At the r2SCAN meta-GGA level, MgCdHgSe₃ [P3m1] shows an elastic modulus C13 of 34.76 GPa, an elastic modulus C33 of 79.23 GPa, an elastic modulus C44 of 13.23 GPa, a Poisson's ratio (Hill) of 0.362, a longitudinal sound velocity vl (polycrystalline) of 3.538 km/s and a polycrystalline shear wave velocity of 1.648 km/s.

At the GGA-PBE level, AuBi₄ [P4/nbm] (in the unit cell of PtBi₄) shows a DOS at EF of 0.528 states/eV per atom.

According to PBE+D3(BJ), NaMgAs [P4/nmm] has a cell volume per atom of 22 Å³/atom. Experimentally, NaMgAs (P4/nmm) has a volume of 23.18 Å³/atom (diffraction).

At the PET-OMat-S (machine-learned potential) level, NiAs-type MoN (ε_[11-20] = +1.5%, uniaxial) shows a cell volume per atom of 10 Å³/atom. In the lab, unstrained MoN (P63mc) shows a volume of 10.01 Å³/atom (diffraction).

At the Stillinger-Weber (force field) level, CdZn4S4Se [R3m] (-1.2% uniaxial strain along [11-20]) shows a ΔE vs. the undeformed cell of 0.857 meV per atom and a σ (uniaxial, tension positive) of -1.033 GPa.

At the B3LYP level, anatase-type SnO₂ [I4₁/amd] shows a computed band gap of 3.5 eV. As measured, SnO2 (rutile, P42/mnm) has a band gap of 3.8 eV (powder, UV-vis-NIR diffuse reflectance).

At the SCC-DFTB (tight binding) level, cubic diamond (C) shows an electron band mass of 0.37 m_0. When it is measured, the electron mass is 0.386 m_e (diamond, single crystal, conductivity, time-resolved cyclotron resonance).

At the PET-OMat-S (machine-learned potential) level, Tl₂Ga₂SbBi₃ [Pm] shows a cell volume per atom of 31 Å³/atom.